Q: What does DFT (r2SCAN) give for La<sub>3</sub>Ni<sub>3</sub>Ga<sub>2</sub> [Cmcm]?
A: The bulk resistivity times mean free path along the axis where the product is largest is 37.1 ×10⁻¹⁶ Ω m² and the spin polarization of the current is 14 %.

Task: estimate the DFT (r2SCAN) result for La(OH)Se [P21/m].
Answer: energy separation between the two highest valence bands 0.00 eV

Q: What does DFT (r2SCAN) give for BaRuTeO<sub>6</sub> [P312]?
A: The average Bader volume of Ba is 26.0 Å^3, the average Bader volume of Ru is 11.1 Å^3, the average Bader volume of Te is 9.0 Å^3 and the average Bader volume of O is 15.3 Å^3.

Task: estimate the r²SCAN+rVV10 result for Li<sub>2</sub>PbPuBr<sub>8</sub> [P-1].
Answer: valence-band effective DOS at room temperature 7.1e+19 cm^-3, energy separation to the next valence band of the same spin 0.10 eV and separation of the valence-band edges of the two spin channels 0.02 eV

Task: estimate the r²SCAN+rVV10 result for Tl3MnSb2Se6 [C2/m].
Answer: J<sub>s</sub> 0.15 T and Fermi-level spin polarization 83 %

Q: What does DFT (r2SCAN) give for Hf<sub>2</sub>Ni<sub>2</sub>InBi [I-42d]?
A: The electron density-of-states effective mass is 1.1 m₀, the effective density of states at the conduction band edge at room temperature is 3e+19 cm^-3, the energy of the next conduction band above the lowest one is 0.00 eV, the hole effective mass m<sub>p</sub>* is 0.74 m₀, the density-of-states mass m<sub>d</sub>* for holes is 2.4 m₀ and the valence-band effective DOS at room temperature is 9.1e+19 cm^-3.

Q: What does DFT (r2SCAN) give for LaSiP3 [P21/c]?
A: The effective mass of electrons at an angle of 41° to the normal of the (100) plane is 0.28 m₀, the electron effective mass at 41° from the c axis is 0.91 m₀ and the electron effective mass along b is 0.91 m₀.

Q: What does hybrid DFT (HSE06) give for SrCe4S8 [C2/m]?
A: The calculated smallest direct gap is 1.11 eV.

Q: What does DFT (r2SCAN) give for SrVAsO<sub>6</sub> [P-31c]?
A: The average Bader volume of Sr is 17.4 Å^3, the average Bader volume of V is 6.2 Å^3, the average Bader volume of As is 5.9 Å^3 and the average Bader volume of O is 14.1 Å^3.

Q: What does DFT (r2SCAN) give for SrSi<sub>6</sub>N<sub>8</sub> [Imm2]?
A: The cell volume per atom is 12 Å3/atom.
Measurements on it find a volume of 11.64 Å³/atom (diffraction).

Task: estimate the DFT (r2SCAN) result for KRuIrO<sub>6</sub> [P312].
Answer: magnitude of the Ru quadrupole coupling constant 75.7 MHz, Ru NQR frequency ν<sub>NQR</sub> (highest line) 22.7 MHz, V<sub>zz</sub> at the O nucleus 4.74 ×10²¹ V/m², O quadrupolar asymmetry parameter η<sub>Q</sub> 0.69, magnitude of the O quadrupole coupling constant 2.93 MHz and O NQR frequency ν<sub>NQR</sub> (highest line) 0.817 MHz

Task: estimate the DFT (r2SCAN) result for Sc<sub>2</sub>CoNi [Amm2].
Answer: N(E<sub>F</sub>) 0.74 per eV per atom

Q: What does DFT (r2SCAN) give for Lu<sub>2</sub>Au<sub>2</sub>Sn [P4<sub>2</sub>/mnm]?
A: The ΔH<sub>f</sub> is -0.9 eV/atom.

Task: estimate the DFT (r2SCAN) result for Mg6Pt2Au [Immm].
Answer: imaginary part of the interband dielectric function at 0.5 eV 18, imaginary part of the interband dielectric function at 0.75 eV 16, imaginary part of the interband dielectric function at 1 eV 17, imaginary part of the interband dielectric function at 1.25 eV 45, imaginary part of the interband dielectric function at 1.5 eV 30 and imaginary part of the interband dielectric function at 2 eV 16

Task: estimate the DFT (r2SCAN) result for V2FeCoIr2Al2 [P-4m2].
Answer: bare Drude plasma energy 2.89 eV, lowest plasmon frequency 20.10 eV, fraction of incident sunlight absorbed by an opaque specimen 46 %, VLT (10 nm film) 19 %, hyperbolic window width 0.00 eV and average interband ε₂ between 800 and 2500 nm 31

Task: estimate the r²SCAN+rVV10 result for Ta<sub>2</sub>WTe<sub>2</sub>Se<sub>4</sub> [P3m1].
Answer: partial DOS of Ta 5d states at E<sub>F</sub> per eV and Ta atom 0.96, partial DOS of W 5d states at E<sub>F</sub> per eV and W atom 0.38, partial DOS of Te 5s states at E<sub>F</sub> per eV and Te atom 0.002, partial DOS of Te 5p states at E<sub>F</sub> per eV and Te atom 0.053 and partial DOS of Se 4p states at E<sub>F</sub> per eV and Se atom 0.12

Task: estimate the DFT (r2SCAN) result for La<sub>2</sub>ZnIn<sub>3</sub> [Cm].
Answer: logarithmic derivative of the magnetic moment with respect to volume -0.37 and bulk modulus under hydrostatic loading 58.0 GPa

Task: estimate the r²SCAN+rVV10 shifted to the HSE06 gap result for C<sub>10</sub>H<sub>4</sub>Fe<sub>2</sub>O<sub>7</sub>S [P-1].
Answer: photon energy hν at the 1 per micron onset of direct absorption 3.67 eV, calculated absorption threshold measured from the band-gap energy 0.00 eV, photon energy hν at the 10 per micron onset of direct absorption 3.68 eV, direct-transition absorption coefficient α(589 nm) 0.00 per μm and η<sub>max</sub> of an ideal 0.5 μm thick solar cell (direct transitions only) 0.6 %

Task: estimate the hybrid DFT (HSE06) result for Cu<sub>4</sub>(PO<sub>4</sub>)<sub>3</sub> [P-1].
Answer: calculated smallest direct gap 1.52 eV

Q: What does r²SCAN+rVV10 give for Np-237 Mossbauer data on Cs<sub>2</sub>YNpSe<sub>4</sub> [P2/m]?
A: The Np isomer shift relative to NpAl<sub>2</sub> is 24 mm/s.

Q: What does hybrid DFT (HSE06) give for Ca<sub>2</sub>InCl<sub>5</sub> [Cmcm]?
A: The calculated energy band gap is 4.4 eV.

Q: What does DFT (r2SCAN) give for RbTlSO₄ [No. 63]?
A: The CBM effective mass is 0.60 m₀.

Q: What does DFT (r2SCAN) give for La<sub>2</sub>Ni<sub>4</sub>ZnP<sub>3</sub> [P-4m2]?
A: The electron occupation of the 5d subshell per lanthanum atom is 2.5, the centre of gravity of the occupied La 5d states with respect to the Fermi energy is -3.18 eV, the electron occupation of the 4f subshell per lanthanum atom is 0.2, the centre of gravity of the occupied La 4f states with respect to the Fermi energy is -2.16 eV, the electron occupation of the 3d subshell per nickel atom is 8.9 and the centre of gravity of the occupied Ni 3d states with respect to the Fermi energy is -2.09 eV.

Q: What does r²SCAN+rVV10 give for NaAgSnI4 [Imma]?
A: The cell volume per atom is 37 Å3/atom.